Formula  Symmetry  Functional  Result  observed
HgIBr  P42mc  G0W0 with spin-orbit coupling  calculated band-gap energy 2.41 eV  HgIBr (alloy, Cmc21): band gap 2.7 eV (approximate absorption edge from UV-vis diffuse reflectance)
K3VO4  P213  r2SCAN+rVV10  net magnetic moment μ 0.00 μB per atom  -
Na2LuAgO3  #123  r²SCAN  calculated smallest direct gap 2.37 eV  -
Cs3Ge3BrCl8  #31  HSE  calculated smallest direct gap 2.13 eV  -
Ti2SbTe  #187  GGA-PBEsol  net magnetic moment μ 0.00 μB per atom  -
LiI3  P42/m  r²SCAN  electron effective mass in the lightest direction 0.35 mₑ; maximum directional electron effective mass 7.65 mₑ; m*_DOS,e 4.65 mₑ; energy of the next band above the CBM at the same k-point, relative to the CBM 0.61 eV; minimum interband spacing to the next-higher band over near-edge electron states 0.02 eV; mh* along the lightest direction 1.16 mₑ  -
Cs2HgS2  #139  r2SCAN+rVV10  average volume per atom 41.8 Å^3/atom  -
jervisite (NaScSi2O6)  -  r²SCAN  ion-clamped dielectric constant 2.95; lowest zone-centre optical mode frequency 100 cm-1; ω_max(Γ) with LO–TO splitting 1150 cm-1  -
Mg2RuH6  #225  HSE  calculated smallest direct gap 4.53 eV  -
KNbMoO6  #9  r²SCAN  calculated band-gap energy 3.09 eV  -
TeCl2F2  P-3  r2SCAN+D4  formation energy -1.43 eV/atom  -
Rb2Cd2TeO6  #12  r2SCAN, averaged at 300 K  average hole effective mass 7.01 mₑ  -
RaBaPt2  #187  GGA-PBEsol  mass per unit volume 10.39 g cm⁻³; DOS at EF 0.22 per eV per atom  -
Rb2Ti6O13  #12  HSE  average volume per atom 15.5 Å^3/atom  -
CaSn2F6  #58  r²SCAN  net magnetic moment μ 0.00 μB per atom  -
Ta2Ge  #140  r2SCAN+rVV10  net magnetic moment μ 0.00 μB per atom  -
Hf3TaSn2B4  #156  GGA-PBEsol  net magnetic moment μ 0.00 μB per atom  -
ZnAl  #166  r²SCAN  mass per unit volume 5.03 g cm⁻³; decomposition energy ΔEd (compound minus competing phases) 22 meV atom⁻¹; atomization energy per atom 2.51 eV/atom; DOS at EF 0.28 per eV per atom  -
BiI2Cl  #71  an optimally tuned hybrid with spin-orbit coupling  calculated band-gap energy 2.06 eV  -
K2SiTe4  #2  r2SCAN+rVV10  pressure derivative of the average refractive index (dn/dP) 108.17 10⁻³ per GPa; largest longitudinal-mode acousto-optic figure of merit 430.29 10⁻¹⁵ s³/kg; max. Brillouin FOM (n⁷p²/ρv) 4669.6 10⁻⁹ m² s/kg  -
ordered Ba0.5Ca0.5LuF5  #139  r²SCAN  mass per unit volume 6.35 g cm⁻³; decomposition energy ΔEd (compound minus competing phases) 6 meV atom⁻¹; atomization energy per atom 5.88 eV/atom  -
C2ON2  Cmc21  r2SCAN+rVV10  mass per unit volume 2.03 g cm⁻³; decomposition energy ΔEd (compound minus competing phases) 524 meV atom⁻¹; atomization energy per atom 5.48 eV/atom  -
Y2B3C2  #65  r2SCAN+rVV10  average volume per atom 12.0 Å^3/atom  volume 12.16 Å³/atom (diffraction)
CaBeB2O5  I-4  HSE  calculated smallest direct gap 5.89 eV  -